Computed values

GGA-PBEsol predicts that cubic GeNiSi (No. 216) (in the unit cell of CoNiSi) has a N(E) within ~0.2 eV of E$_{F}$ of 0.284 states/eV per atom, a mean Fermi speed of 7.205 10⁵ m/s and a maximum local spin moment of 0.000 μB. PBE+D2 gives hexagonal MoNbS$_{4}$ (No. 187) (uniaxial strain ∥ [11-20]: +1.5%, transverse dimensions constant) a N(E) within ~0.2 eV of E$_{F}$ of 0.437 states/eV per atom. GGA-PBEsol predicts that FePdB2 (Amm2) (on the lattice of FeNiB2) has a N(E) within ~0.2 eV of E$_{F}$ of 0.420 states/eV per atom, a mean Fermi speed of 3.423 10⁵ m/s, a spin polarization near E$_{F}$ of -6.92 % and a maximum local spin moment of 0.986 μB. GGA-PBEsol predicts that Li4Mg (C2/m) (+3% biaxial strain in the (001) plane, other dimensions held) has a N(E) within ~0.2 eV of E$_{F}$ of 0.509 states/eV per atom, a strain-induced change in total energy of 3.659 meV per atom and an average of the two in-plane principal stresses (tension taken as positive) of 1.147 GPa. LDA (VWN)+SOC predicts that tetragonal NbTiSi$_{2}$ (No. 123) has a N(E) within ~0.2 eV of E$_{F}$ of 0.637 states/eV per atom and a mean Fermi speed of 3.661 10⁵ m/s. Measurements on TaC (Fm-3m) find a shear modulus of 216 GPa (room-temperature experiment of Brown et al. 1966) and a Young's modulus of 550 GPa. r2SCAN meta-GGA predicts that rock-salt TaC (No. 225) has a N(E) within ~0.2 eV of E$_{F}$ of 0.302 states/eV per atom, a mean Fermi speed of 10.01 10⁵ m/s, a Voigt–Reuss–Hill shear modulus of 230.9 GPa, a VRH-averaged elastic modulus E of 564.9 GPa and an energy difference ΔE with respect to the P-62m phase of -507.3 meV per atom. GGA-PBE predicts that orthorhombic NbTiGe$_{2}$ (No. 65) (+2.4% shear, axes [010] and [001]) has a N(E) within ~0.2 eV of E$_{F}$ of 0.526 states/eV per atom, a strain-induced change in total energy of 1.072 meV per atom and a τ of 0.845 GPa. GGA-PBEsol predicts that orthorhombic Al$_{6}$Ir$_{2}$Pt (No. 47) (biaxial ε$_{∥}$ = -0.5%, (001) plane) has a N(E) within ~0.2 eV of E$_{F}$ of 0.389 states/eV per atom, a strain-induced change in total energy of 0.956 meV per atom and an average of the two in-plane principal stresses (tension taken as positive) of -1.905 GPa.